First-principles data

compound; symmetry; system; method; remark; result; measured
La2Ir3CuTl4; P-4m2; -; PET-OMat-S (machine-learned potential); without LO-TO splitting; top zone-centre optical mode 165 cm^-1; -
CaAgSb; Pnma; biaxial ε∥ = +1.5%, (001) plane; optB88-vdW; -; V/N 25.5 Å^3/atom; unstrained CaAgSb (Pnma): volume = 24.75 Å³/atom (diffraction)
In4NPAs2; P-4m2; -; AM05; -; V/N 23.9 Å^3/atom; -
Y2Pt6Al; C2/m; -; SCAN; doubtful: it includes the strain energy of another functional's geometry; E_form -1.27 eV atom⁻¹; -